| crystal | space group | case | method | remark | result | lab value |
|---|---|---|---|---|---|---|
| full-Heusler LiPd<sub>2</sub>Ge | - | - | r²SCAN0 | - | Debye temperature (Θ<sub>D</sub>) 364 K | Debye temperature = 244 K (from the heat capacity's T³ term, on a polycrystal) |
| bismuth titanium oxide Bi<sub>12</sub>TiO<sub>20</sub> | I23 | - | PBE | - | volume 16.8 Å^3/atom | volume = 16.09 Å³/atom (293 K, diffraction) |
| hP12-tungsten diboride | P6<sub>3</sub>/mmc | - | vdW-DF-cx | - | elastic stiffness constant C<sub>33</sub> 701 GPa; elastic stiffness constant C<sub>44</sub> 227 GPa; elastic stiffness constant C<sub>66</sub> 224 GPa | - |
| Cs2MgGe3Se8 | P212121 | - | r²SCAN+D3 | - | lattice parameter a 7.685 Å; length of lattice vector b 12.691 Å; c 17.803 Å | a = 7.663, b = 12.724, c = 17.772 Å (293 K, diffraction, on the paper's own axes) |
| beryllium aluminium oxide | Pnma | - | r2SCAN | - | lattice parameter a 9.409 Å; length of lattice vector b 5.477 Å; c 4.425 Å | a = 9.415, b = 5.481, c = 4.428 Å (diffraction, on the paper's own axes) |
| akimotoite (magnesium metasilicate) | - | - | B3LYP | - | calculated direct gap E<sub>g</sub>^dir 8.48 eV | MgSiO3 (enstatite, Pbca): band gap = 8.8 eV (300 K, normal-incidence specular reflectance) |
| potassium copper sulfide KCu<sub>3</sub>S<sub>2</sub> | C2/m | - | LAK | - | calculated bandgap energy 0.89 eV | band gap = 1.46 eV (powder, UV-vis absorption) |
| dibarium titanate | P2<sub>1</sub>/c | - | HSEsol | - | calculated direct gap E<sub>g</sub>^dir 5.88 eV | - |
| calcium manganese oxide CaMn<sub>2</sub>O<sub>4</sub> | Pbcm | - | r²SCANh | - | enthalpy of formation -2.50 eV per atom | - |
| U3Si | I4/mcm | - | revTPSS | - | lattice parameter a 5.890 Å; c 8.473 Å | a = 6.03, c = 8.696 Å (δ, tetragonal) |
| rhombohedral arsenic | - | - | vdW-DF-cx, Reuss's bound, as under hydrostatic pressure | - | K<sub>0</sub> 48 GPa | bulk modulus = 41.2 GPa (single crystal, single-crystal X-ray diffraction in helium at room temperature) |
| GdFeO3-type YTiO<sub>3</sub> | - | - | vdW-DF3-opt2 | - | enthalpy of formation -3.47 eV per atom | - |
| Bi<sub>2</sub>Ge<sub>3</sub>O<sub>9</sub> | P6<sub>3</sub>/m | - | revPBE+D3 | - | K<sub>0</sub> 48 GPa | - |
| Ba3MgTa2O9 | P-3m1 | - | PBE0 | - | calculated bandgap energy 5.69 eV | - |
| calcite-type iron(II) carbonate | - | - | LAK | - | isotropic modulus of rigidity 46.2 GPa; polycrystalline elastic modulus E 123 GPa; Poisson coefficient ν in the isotropic approximation 0.331; elastic stiffness constant C<sub>11</sub> 220 GPa; elastic stiffness constant C<sub>12</sub> 114 GPa; elastic stiffness constant C<sub>13</sub> 80.6 GPa | shear modulus = 51 GPa (siderite), Poisson's ratio = 0.32 (siderite), C11 = 229 GPa (by Brillouin spectroscopy), C12 = 112 GPa (by Brillouin spectroscopy), C13 = 75 GPa (by Brillouin spectroscopy); FeCO3 (siderite, R-3c): Young's modulus = 125 GPa (film, 298 K, average, polycrystalline corrosion scale grown on carbon steel, Vickers micro-indentation) |
| ilmenite nickel titanium trioxide | - | cell and ions relaxed in r2SCAN+U | HSE06 | - | calculated bandgap energy 4.29 eV | - |
| alpha-LiAlSi<sub>2</sub>O<sub>6</sub> | - | - | HSEsol | - | K<sub>0</sub> 150 GPa | bulk modulus = 145 GPa (resonant ultrasound spectroscopy) |
| rock-salt europium monotelluride | Fm-3m | - | PBEsol | - | total magnetic moment per atom 3.49 μB per atom | - |
| Na<sub>6</sub>Si<sub>3</sub>OS<sub>8</sub> | P2<sub>1</sub>/c | - | optB86b-vdW | - | lattice parameter a 6.776 Å; length of lattice vector b 14.333 Å; c 17.389 Å; β angle 112.54 ° | - |
| ferberite (FeWO4) | P2/c | - | r2SCAN | - | cohesive energy per atom 6.03 eV per atom | - |
| EuCdGeS<sub>4</sub> | Ama2 | structure from r2SCAN relaxation | PBEsol with Hubbard-I f levels | probably, if the other bands' is wider than in PBEsol | calculated bandgap energy 2.30 eV | band gap = 2.5 eV |
| ZB indium monophosphide | - | - | HSE06+D3 | - | lattice parameter a 5.831 Å | a = 5.869 Å (zincblende, table headed low temperature) |
| matlockite-type BaClF | P4/nmm | - | PBEsol | - | sound velocity, longitudinal 4.00 km s⁻¹; v<sub>T</sub> 2.09 km s⁻¹; Debye temperature (Θ<sub>D</sub>) 246 K | - |
| antifluorite dimagnesium germanide | - | structure from r2SCAN relaxation | QSGW with the vertex | - | calculated direct gap E<sub>g</sub>^dir 1.82 eV | smallest direct gap = 1.64 eV |
| Ca<sub>3</sub>Al<sub>2</sub>Si<sub>3</sub>O<sub>12</sub> | Ia-3d | - | HSE06 | - | enthalpy of formation -3.15 eV per atom | formation enthalpy = -3.444 eV/atom (grossularite, 298 K) |
| rock-salt TiC | Fm-3m | - | RPBE | - | volume 10.4 Å^3/atom | volume = 10.13 Å³/atom (diffraction) |
| orthorhombic stannous selenide | Pnma | - | PBE | - | total (electronic + ionic) dielectric constant 36.3 | static permittivity = 45 (orthorhombic, distorted NaCl) |
| corundum-type V2O3 | R-3c | - | r2SCAN | - | isotropic modulus of rigidity 90.9 GPa; polycrystalline elastic modulus E 237 GPa; Poisson coefficient ν in the isotropic approximation 0.301; elastic stiffness constant C<sub>11</sub> 301 GPa; elastic stiffness constant C<sub>12</sub> 116 GPa; elastic stiffness constant C<sub>13</sub> 153 GPa | shear modulus = 81.2 GPa (α-Al2O3 type (trigonal), single crystal, 298 K, Hill average, ultrasonic pulse), Poisson's ratio = 0.294 (α-Al2O3 type (trigonal), single crystal, 298 K, Hill average, ultrasonic pulse), C11 = 265 GPa (high-temperature metallic phase, 298 K), C12 = 71.5 GPa (high-temperature metallic phase, 298 K), C13 = 148 GPa (trigonal, single crystal, 293 K, ultrasonic) |
| calcite CaCO3 | R-3c | - | r²SCANh | - | calculated bandgap energy 6.84 eV | - |
| Cr<sub>3</sub>Ir intermetallic | Pm-3n | - | LDA | - | sound velocity, longitudinal 6.27 km s⁻¹; v<sub>T</sub> 3.12 km s⁻¹; Debye temperature (Θ<sub>D</sub>) 456 K | Debye temperature = 449 K (A15) |
| ytterbium(II) telluride | Fm-3m | - | HSE06, corrected for spin-orbit coupling | - | calculated bandgap energy 1.01 eV | band gap = 1.8 eV (from the 4f states to the 5d bands, at an unstated temperature) |
| L12 Cu<sub>3</sub>Au | - | - | OFR2 | - | K<sub>0</sub> 164 GPa | bulk modulus = 152 GPa |